Computed values

When PtCdSb$_{3}$ (I4mm, #107) is calculated with LDA, the DOS within ~0.2 eV of E$_{F}$ is 0.509 states/eV per atom.
When scheelite-type silver pertechnetate (uniaxial ε_[001] = +3%, ε$_{⊥}$ = 0) is calculated with PBE, the calculated lowest direct band-gap energy E$_{dir}$ is 2.000 eV.
When NaBaSnBiO$_{6}$ (F$\bar{4}$3m, #216) is calculated with PBEsol (remark: doubtful), the DOS within ~0.2 eV of E$_{F}$ is 0.167 states/eV per atom.
We ran PBE on M'-yttrium orthotantalate and found that its directional harmonic mean hole mass ⟨1/m$_{h}$*⟩⁻¹ is 2.071 m_0.
Measurements on unstrained LiC (Immm) find a highest zone-centre phonon of 1872 cm⁻¹ (powder, Raman at room temperature). When LiC (Immm, #71) ((001) biaxial strain, ε = +1.2%) is calculated with PBEsol (remark: without LO-TO splitting), the top zone-centre optical mode is 1878 1/cm.
When NbReS$_{2}$Se$_{2}$ (P3m1, #156) is calculated with PBE+D3(BJ), the V/N is 19.0 A^3/atom.
We ran PBE+U on RbKCrF$_{5}$ (C2/m, #12) and found that its largest atomic spin magnetic moment is 2.900 Bohr magnetons.
When ordered In$_{0.75}$Ga$_{0.25}$P$_{0.5}$As$_{0.5}$ (Cm, #8) is calculated with r2SCAN, the calculated bandgap energy is 0.64 eV.
We ran PBE on Ge$_{3}$HfO$_{8}$ (C2/m, #12) and found that its directional harmonic mean hole mass ⟨1/m$_{h}$*⟩⁻¹ is 1.574 m_0.
When FeAsO$_{3}$ (R3m, #160) is calculated with PBEsol (remark: not the ground state), the V/N is 13.1 A^3/atom.
We ran PBEsol on PtCu2Al (R-3m) and found that its basal-plane ρλ is 6.967 10⁻¹⁶ Ω m² and its c-axis resistivity–mean free path product is 18.85 10⁻¹⁶ Ω m².
We ran PBE+D3 on Li$_{2}$MgSi$_{2}$O$_{6}$ (R$\bar{3}$, #148) (at p = 9 GPa) and found that its calculated bandgap energy is 6.48 eV.
We ran PBEsol on Ga$_{2}$AlAs$_{3}$ (Imm2, #44) ((001) biaxial strain, ε = +0.8%) and found that its longest center-to-vertex distance in the Al coordination polyhedron is 2.467 angstrom and its strain along the (001) plane normal is -0.778 %.
Experimentally, BaSe (Fm-3m) has a volume of 35.94 Å³/atom (diffraction). When B1 barium monoselenide is calculated with r2SCAN, the V/N is 37.1 A^3/atom.
We ran LDA on InGaO$_{3}$ (Cm, #8) (remark: doubtful) and found that its directional harmonic mean hole mass ⟨1/m$_{h}$*⟩⁻¹ is 2.410 m_0.
We ran PBEsol on SrTiSi2 (Pmc21) (at 4 GPa) and found that its V/N is 20.4 A^3/atom.